compound & space group & case & theory & remark & result & observed \\
\hline
NbSi & No. 62 & - & DFT (PBEsol) & - & density of states within about 0.2 eV of the Fermi level 0.558 states/eV per atom & - \\
Rb2AsOF5 & No. 107 & - & DFT (PBEsol) & - & formation energy -2.38 eV per atom & - \\
Al4ScLuS8 & No. 12 & lattice fixed to that of LuScIn4S8 & PET-MAD-S 1.6 (machine-learned potential) & without LO-TO splitting & highest zone-center phonon frequency 285 cm⁻¹ & - \\
NiPt3Co4 & C222 & - & DFT (r2SCAN) & - & density of states within about 0.2 eV of the Fermi level 0.724 states/eV per atom; spin polarisation near the Fermi level -60.23 %; largest spin moment on one atom 2.112 μB & - \\
Li2NaAsBr6 & No. 148 & - & r2SCAN+D3(BJ)-ATM & - & static dielectric constant 12.6 & - \\
Pd2NiTi & No. 123 & - & hybrid DFT (HSE06) & - & density of states within about 0.4 eV of the Fermi level 0.512 states/eV per atom; highest zone-centre vibration of the computed cell 262.6 cm⁻¹; energy of mixing from TiNi3 and TiPd3 in the Pm-3m structure 35.95 meV/atom & - \\
ZnCd4Mg2Se7 & No. 160 & - & DFT (PBEsol) & - & hole mass (harmonic mean over directions) 0.301 m_e; shear modulus (Hill average) 16.17 GPa; Young's modulus (Hill average) 43.93 GPa; elastic constant C11 77.58 GPa; elastic constant C12 40.23 GPa & - \\
Mg3CdS2Te2 & No. 6 & -0.75% (001) biaxial strain & DFT (r2SCAN) & - & lattice constant a 7.410 Å; lattice constant b 4.282 Å; lattice constant c 7.522 Å; density 3.717 g/cm³; mean distance to the nearest neighbour 2.541 Å; shortest distance from Te to its first shell of neighbours 2.717 Å & - \\
ZnMg3Te4 & No. 8 & - & hybrid DFT (HSE06) & - & highest zone-centre vibration of the computed cell 283.7 cm⁻¹ & - \\
nickelous oxide & No. 131 & - & rev-vdW-DF2 & - & volume 9.8 Å³ per atom & NiO (Fm-3m): volume 9.11 Å³/atom (diffraction) \\
LiBa4CuC2O10 & I-42m & +0.75% uniaxial strain along [100] & DFT (PBEsol) & - & volume 13.8 Å³ per atom & - \\
PdNiMnSe6 & No. 149 & - & SCAN+rVV10 & not the ground state & net magnetic moment 0.36 μB per atom & - \\
Al4BP5 & No. 160 & - & PET-OMAD-S (machine-learned potential) & without LO-TO splitting & highest zone-center phonon frequency 699 cm⁻¹ & - \\
BiBeNa & No. 194 & - & DFT-LDA & - & hole mass (harmonic mean over directions) 0.169 m_e & - \\
Hg3CdSeTe3 & No. 160 & - & hybrid DFT (HSE06) & - & calculated band gap 0.25 eV & - \\
ZnBeSeTe & No. 25 & +1.5% strain along the [001] axis, no transverse cell relaxation & hybrid DFT (HSE06) & - & calculated band gap 2.31 eV & - \\
SnPb4Si3 & Amm2 & - & DFT (PBEsol) & - & formation energy 0.37 eV per atom & - \\
ZnAu2Cl4 & No. 82 & - & TM & doubtful: it relaxed to a cell whose proportions differ from the given one's by over 8% & mean electron effective mass 0.30 electron masses & - \\
VHfI6 & No. 162 & - & r2SCAN+D3(BJ) & not the ground state & lowest optical phonon at the zone centre (negative if imaginary) 37.68 cm⁻¹ & - \\
β-mercury(II) sulfide & - & - & r2SCAN0 & - & volume 25.5 Å³ per atom & volume 25.05 Å³/atom (diffraction) \\
diindium pentatelluride & No. 87 & -4.5% (001) biaxial strain & WC & - & calculated smallest direct gap 0.779 eV & - \\
HfBaN2 & No. 129 & - & HISS & - & calculated band gap 2.80 eV & band gap 2.17 eV (polycrystal, optical absorption edge) \\
MoV5 & No. 164 & +2.4% (0001) biaxial strain & hybrid DFT (HSE06) & - & lowest optical phonon at the zone centre (negative if imaginary) 138.9 cm⁻¹ & - \\
RuBaF6 & No. 166 & - & DFT (PBEsol) & - & volume 14.4 Å³ per atom & - \\